Computed values

According to HISS, orthorhombic La6InPb3 (space group Pmm2) (remark: doubtful: it relaxed to a cell whose proportions differ from the given one's by over 8%) has a near-Fermi-level density of states (DOS, window half-width ≈ 0.2 eV) of 0.694 states/eV per atom.
At the DFT (r2SCAN) level, CaZn2Ge2 (space group Fmmm) shows an average volume per atom of 19.2 Å³/atom. In experiments on CaZn2Ge2 (I4/mmm), the volume is 19.23 Å³/atom (diffraction).
According to hybrid DFT (HSE06), Cu2ZnSnSe3Te (space group Cm) (-2.4% biaxial strain in the (001) plane) has a strain-induced change in total energy of 6.662 meV/atom and a direction-averaged in-plane stress σ_ip (positive for tension) of -1.840 GPa.
According to HSE06+D3(BJ), 1T-PdS2 (space group P-3m1) (on the lattice of PdSe2) has a near-Fermi-level density of states (DOS, window half-width ≈ 0.2 eV) of 0.167 states/eV per atom and a Fermi-surface average of v_F of 3.854 10⁵ m/s.